Simulation summary

With r2SCAN shifted to the HSE06 gap, we obtain for Fr2CuH3 (space group C2/c) a principal refractive index at 589 nm (9° from a) of 2.01, a refractive index approximately perpendicular to (001) at a wavelength of 589 nm of 2.04 and a real part of the refractive index for E ∥ b at 589 nm of 2.04. Calculations on K2SrFeO4 (space group I-4) with r2SCAN+U shifted to the HSE06 gap yield an index of refraction at 589 nm for light polarized perpendicular to the c-axis of 1.99 and a refractive index along the c axis at 589 nm of 1.73. With r2SCAN+rVV10 shifted to the HSE06 gap, we obtain for Ca4SbNSe (space group Cmcm) a refractive index n along [100] at λ = 589 nm of 2.91, a real part of the refractive index for E ∥ b at 589 nm of 2.79 and a refractive index along the c axis at 589 nm of 2.94. With r2SCAN+rVV10 shifted to the HSE06 gap, we obtain for Cs2PtCl4 (space group P4/mmm) an index of refraction at 589 nm for light polarized perpendicular to the c-axis of 1.77 and a refractive index along the c axis at 589 nm of 1.64. With r2SCAN shifted to the HSE06 gap, we obtain for CaGeS2 (space group Pmc21) a refractive index n along [100] at λ = 589 nm of 3.99, a real part of the refractive index for E ∥ b at 589 nm of 3.09 and a refractive index along the c axis at 589 nm of 3.10. With r2SCAN shifted to the HSE06 gap, we obtain for Cu3ZnW4O16 (space group P1) a n(589 nm) at 31° from c of 2.11, an index of refraction at 589 nm along a principal axis tilted 24° from b of 2.33 and a principal refractive index at 589 nm (28° from a) of 2.37. With r2SCAN shifted to the HSE06 gap, we obtain for Ag2Cr2SbS6 (space group C2/m) a n(589 nm, E ⊥ ab) of 2.98, a real part of the refractive index for E ∥ b at 589 nm of 3.90 and a refractive index n along [100] at λ = 589 nm of 4.40. Calculations on C12H12F6N2O4Si (space group P21/c) with r2SCAN+rVV10 shifted to the HSE06 gap yield a real part of the refractive index for E ∥ b at 589 nm of 1.60, a principal refractive index at 589 nm (17° from a) of 1.70 and a n(589 nm) at 59° from c of 1.78. Calculations on HgSbF6 (space group P42/mcm) with r2SCAN shifted to the HSE06 gap yield an index of refraction at 589 nm for light polarized perpendicular to the c-axis of 0.94 and a refractive index along the c axis at 589 nm of 0.23. With r2SCAN+rVV10 shifted to the HSE06 gap, we obtain for Rb4Au2BrCl (space group P2/m) a n(589 nm, E ⊥ ab) of 1.93, a real part of the refractive index for E ∥ b at 589 nm of 1.99 and a refractive index n along [100] at λ = 589 nm of 1.99. Calculations on ordered CuI0.5Cl0.5 (space group I-42d) with r2SCAN shifted to the HSE06 gap yield an index of refraction at 589 nm for light polarized perpendicular to the c-axis of 2.27 and a refractive index along the c axis at 589 nm of 2.28. Calculations on C9H11AlO2Se (space group P-1) with r2SCAN+rVV10 shifted to the HSE06 gap yield an index of refraction at 589 nm along a principal axis tilted 51° from b of 1.67, an index of refraction at 589 nm along a principal axis tilted 39° from b of 1.76 and a principal refractive index at 589 nm (38° from a) of 1.88. Calculations on LaMnN2 (space group Pmmn) with r2SCAN shifted to the HSE06 gap yield a refractive index n along [100] at λ = 589 nm of 4.16, a real part of the refractive index for E ∥ b at 589 nm of 4.26 and a refractive index along the c axis at 589 nm of 3.77. With r2SCAN+rVV10 shifted to the HSE06 gap, we obtain for Cs2CuCl4 (cesium tetrachlorocuprate(II)) (space group Pnma) a refractive index n along [100] at λ = 589 nm of 1.72, a real part of the refractive index for E ∥ b at 589 nm of 1.82 and a refractive index along the c axis at 589 nm of 1.71. Experiment gives Cs2CuCl4 (Pnma) a refractive index of 1.678 (at 589 nm, greatest principal value) and a refractive index of 1.676 (at 589 nm, greatest principal value). With r2SCAN+U shifted to the HSE06 gap, we obtain for ScGa2MoO6 (space group C2/c) a refractive index at 589 nm for light polarized almost perpendicular to the bc plane of 2.02, a real part of the refractive index for E ∥ b at 589 nm of 2.08 and a n(589 nm) at 3° from c of 2.11. Calculations on C8H14N2O9 (space group P21) with r2SCAN+rVV10 shifted to the HSE06 gap yield a principal refractive index at 589 nm (40° from a) of 1.55, a n(589 nm) at 44° from c of 1.64 and a real part of the refractive index for E ∥ b at 589 nm of 1.67.